Computed values

At the DFT-r2SCAN level, HfIrCo4 (F-43m) shows a V/N of 13 Å3/atom.
According to DFT-r2SCAN, SrHfO3 (strontium hafnate) (Cmcm) (+3% (010) biaxial strain) (remark: without LO-TO splitting) has a highest optical phonon frequency at Γ of 800 1/cm.
At the DFT (LDA) level, La3CoSn (Pm-3m) (+0.8% (111) biaxial strain) shows a mean density of states in a window of roughly ±0.2 eV centred on E_F of 0.766 states/eV per atom, a strain energy E_s of 1.215 meV per atom and an average in-plane stress (tensile positive) of 0.874 GPa.
At the DFT-HSE06 level, zinc blende magnesium selenide (F-43m) (under biaxial strain of +2.25% in the (111) plane, other dimensions fixed) shows a wavenumber of the lowest-lying optical phonon at the Brillouin zone centre (negative if imaginary) of 252.2 1/cm.
According to DFT-PBEsol, Zn3S2Te (R3m) has a wavenumber of the lowest-lying optical phonon at the Brillouin zone centre (negative if imaginary) of 43.50 1/cm, an average κ_L at 300 K of 10.46 W m⁻¹ K⁻¹, a phonon thermal conductivity κ_ph in the plane normal to c at 300 K of 11.50 W m⁻¹ K⁻¹, a κ_L along the c axis at 300 K of 8.380 W m⁻¹ K⁻¹ and an average lattice thermal conductivity of the isotopically pure crystal at 300 K of 10.93 W m⁻¹ K⁻¹.
At the Stillinger-Weber (force field) level, ordered ZnS0.5Te0.5 (P3m1) (uniaxial strain ∥ [11-20]: +3%) (remark: without LO-TO splitting) shows a highest optical phonon frequency at Γ of 440 1/cm.
According to DFT-PBEsol, rock salt magnesium sulphide has a density ρ of 2.690 g/cm3, a nearest-neighbor distance averaged over all atoms of 2.591 Å, a length of lattice vector a of 5.182 Å and an average nearest-neighbor distance at the 6-coordinate Mg site of 2.591 Å. Experiment gives it a density of 2.66 g/cm³ (calculated from X-ray cell) and a = 5.19 Å (cF8).
At the PET-OMat-S (machine-learned potential) level, ordered In0.8Ga0.2P0.6As0.4 (Imm2) shows a VRH shear modulus G of 30.77 GPa, a Hill Young's modulus E_H of 78.05 GPa, a ν (Hill average) of 0.269, a hardness (Vickers, empirical estimate) of 4.646 GPa, a longitudinal sound speed in the polycrystalline material of 4.483 km/s and a S-wave velocity of the polycrystalline material of 2.522 km/s.
According to WC, ceria (cerium(IV) oxide) has a calculated E_g^dir of 2.030 eV. Experiment gives it a smallest direct gap of 3.27 eV (cubic fluorite, powder, UV-vis absorption).
At the HSE06+D3 level, Al2SeSI2 (P-1) (remark: without LO-TO splitting) shows a highest optical phonon frequency at Γ of 461 1/cm.
At the EAM (force field) level, L11 CuNi (remark: without LO-TO splitting) shows a highest optical phonon frequency at Γ of 304 1/cm.
According to DFT-HSE06, Au2SnBi2 (P21/m) has a formation enthalpy of 0.0 eV per atom.
According to DFT-PBEsol, HgF2 (mercury(II) fluoride) (Fm-3m) has a highest phonon frequency at q = 0 for the cell used in the calculation of 238.9 1/cm.
At the rVV10 level, SnPtS2Se2 (P-3m1) (+1% (0001) biaxial strain) shows a mean density of states in a window of roughly ±0.2 eV centred on E_F of 0.164 states/eV per atom, a strain energy E_s of 1.715 meV per atom and an average in-plane stress (tensile positive) of 1.197 GPa.
According to DFT-HSE06, LiAl3 (Cmmm) has a mean density of states in a window of roughly ±0.2 eV centred on E_F of 0.351 states/eV per atom and an average Fermi velocity of 10.73 10⁵ m/s.
According to PET-OMAD-S+D3(BJ) (machine-learned potential), CaMgAgAlS4 (I-4) has a bulk modulus B of 61 GPa.
According to GAM, MgHg3S3Se (R3m) has a formation enthalpy of -0.2 eV per atom.
According to DFT-HSE06, YP2 (P6/mmm) has a formation enthalpy of -0.8 eV per atom.
At the DFT-r2SCAN level, TiSi3C4 (P3m1) shows a m_h* (harmonic average over directions) of 0.700 m0.
At the DFT-PBEsol level, CaCdOS (P63mc) shows an ε(0) of 12.
According to DFT-HSE06, SrAuO2 (C2/m) has a calculated E_g^dir of 3.144 eV.
At the GAM level, NiGe (I41/amd) shows a mean density of states in a window of roughly ±0.2 eV centred on E_F of 0.652 states/eV per atom and an average Fermi velocity of 4.290 10⁵ m/s.
According to DFT-r2SCAN, ordered Sc2P0.5As0.5Bi (P2/m) (shear strain of +3.6% between the [010] and [001] directions) has a mean density of states in a window of roughly ±0.2 eV centred on E_F of 0.223 states/eV per atom, a strain energy E_s of 4.652 meV per atom and a tangential stress of 1.763 GPa.
At the DFT-r2SCAN level, Al5N2As3 (Imm2) shows a V/N of 17 Å3/atom.